Simulation summary

- intermetallic Ti$_3$CuAl$_2$ (No. 10): EAM (force field) volume 16.4 Å³/atom
- TiGe (titanium germanide) (No. 11): PET-MAD-S 1.6 (machine-learned potential) volume 16.1 Å³/atom
- Nb2AuC (P63/mmc): DFT-LDA volume 14.4 Å³/atom
- As$_3$SSc$_4$ (No. 65), -1% equibiaxial strain in (001): GGA-PBEsol volume 18.9 Å³/atom
- Cr$_3$Si (trichromium silicide) (No. 225), +0.8% strain applied along the [001] axis: r2SCAN-L (remark: doubtful) volume 11.7 Å³/atom; vs measured: unstrained Cr3Si (Pm-3n): volume 11.81 Å³/atom (diffraction)
- intermetallic NiAuSn$_2$ (No. 164): r2SCAN+rVV10 volume 19.3 Å³/atom
- Ag2PbBr4 (C2/m): GGA-PBEsol volume 31.0 Å³/atom
- intermetallic V$_5$RhAl$_2$ (No. 115): r²SCAN volume 13.5 Å³/atom
- SrMoF$_6$ (strontium molybdenum fluoride) (No. 149), +0.8% equibiaxial strain in (11$\bar{2}$0): r²SCAN volume 16.9 Å³/atom
- BaHfO$_8$P$_2$ (No. 12), -1.5% strain applied along the [001] axis: r²SCAN volume 14.8 Å³/atom
- intermetallic Ag$_4$CuAu$_3$Bi$_4$ (No. 121): GGA-PBEsol volume 21.3 Å³/atom
- AlAs$_2$B$_4$Sb$_3$ (No. 44), +0.75% strain applied along the [001] axis: HSE volume 18.0 Å³/atom
- AlClS (No. 160): r2SCAN+rVV10 volume 22.9 Å³/atom
- Ga$_2$In$_2$NSb$_3$ (No. 156): r²SCAN volume 26.7 Å³/atom
- ordered MgS$_{0.25}$Te$_{0.75}$ (No. 160): HSEsol volume 30.1 Å³/atom
- ordered Ba$_{0.75}$Sr$_{0.25}$ (No. 25): DFT-LDA volume 52.5 Å³/atom